At the PBE level, PtNiSi2 (Pmc21) shows a lattice constant a of 3.476 Å, a lattice constant b of 5.860 Å, a lattice constant c of 5.408 Å, a density of 9.345 g/cm³, a mean distance to the nearest neighbour of 2.338 Å and a shortest distance between two atoms of 2.318 Å.
At the PBEsol level, Sb substituting for Se (5-fold site) in K2Se3 (Cc) (1 in 18) shows a theoretical gap between filled and empty levels of 0.121 eV.
According to PBEsol+D3(BJ), a neutral missing H atom in Ca2AsH (P4/mmm) (32-atom supercell, referenced to the pure elements) (remark: doubtful: it includes the strain energy of another functional's geometry) has a defect formation energy of 1.87 eV.
At the LDA level, a film with its surfaces parallel to the (111) planes of cobalt (thickness t ≈ 8 Å) shows a net moment of 1.65 μB per atom.
According to PBE, the (010) surface of GeSiO4 (P21212) (9.4 Å slab) has an electron affinity of 4.25 eV.
According to LDA, Sc2AlGa3 (R-3m) (remark: doubtful: it includes the strain energy of another functional's geometry) has an energy of formation of -0.58 eV per atom.
At the PET-OMAD-S (machine-learned potential) level, the (10-10) surface of TiPdGe (P-62m) (13.2 Å film) shows a surface energy of 1.72 J/m².
At the PBE level, a neutral Si vacancy (site 2 of 2) in LaSi2NbO8 (I-4m2) (36-atom cell, from the pure elements) (remark: doubtful: it includes the strain energy of another functional's geometry) shows a defect formation energy of 8.73 eV.
According to SevenNet-0 (machine-learned potential), the (001) surface of CrB-type strontium monosilicide (6.1 Å slab) has a surface energy of 0.57 J/m².
At the vdW-DF2 level, In9AlGa2Se12 (P31m) shows a mean electron mass of 0.08 electron masses.
According to LDA, a sheet of orthorhombic GeS (Pnma) (1 layer) (remark: doubtful: it relaxed to a cell whose proportions differ from the given one's by over 8%) has an ionization potential of 4.74 eV. When GeS (orthorhombic (GeS-type, Pnma)) is measured, the ionisation energy is 5.7 eV (photoemission).
At the SevenNet-0 (machine-learned potential) level, Cu2TiCr3S8 (R-3m) shows an energy of formation of -0.80 eV per atom.
According to PBEsol, the (100) surface of Ti2CSi (Pmn21) (6.0 Å slab) has a work function of 3.71 eV.
At the PBE level, In2AlP3 (P3m1) shows a lattice constant a of 4.104 Å and a lattice constant c of 10.06 Å.
According to PBE, ZnNi3TiSiO8 (R3m) has a largest spin moment on one atom of 1.555 μB.
At the PBEsol level, neutral Ti on the Pd site in L12 TiPd3 (32 atoms per supercell) shows a density of states within about 0.4 eV of the Fermi level of 0.597 states/eV per atom.